[MACE-MPA-0 (machine-learned potential)] SiCO4 (Cc): mean atomic volume = 11.1 Å^3/atom
[DFT (LDA)] KWO3 (Pm-3m): mean atomic volume = 11.8 Å^3/atom
[rev-vdW-DF2] NiV2O6 (C2/m): mean atomic volume = 12.0 Å^3/atom [measured: NiV2O6 (P-1): volume 10.88 Å³/atom (diffraction)]
[DFT-PBE] SrCu2Sb2 (P4/nmm): mean atomic volume = 23.0 Å^3/atom
[PBE+D4] Cs2IBr (P4/mmm): mean atomic volume = 53.6 Å^3/atom
[r2SCAN+rVV10] Cu2InGaSe4 (I-42m): mean atomic volume = 22.8 Å^3/atom
[SevenNet-0 (machine-learned potential)] Cd6Zn3HgSe2Te8 (C2): mean atomic volume = 33.0 Å^3/atom
[PET-OMat-S+D3(BJ) (machine-learned potential)] CeRhAs (Pnma): mean atomic volume = 19.1 Å^3/atom [measured: volume 19.92 Å³/atom (diffraction)]
[DFT-PBEsol] LaIrGe3 (I4mm): mean atomic volume = 19.6 Å^3/atom
[DFT-r2SCAN] WMoS4 (Cmmm): mean atomic volume = 18.5 Å^3/atom
[PET-OMAD-S (machine-learned potential)] B2 TiRu (Pm-3m): mean atomic volume = 14.1 Å^3/atom [measured: volume 14.47 Å³/atom (diffraction)]
[DFT-PBE] SiC (R-3m): mean atomic volume = 11.1 Å^3/atom [measured: SiC (R3m): volume 10.33 Å³/atom (diffraction)]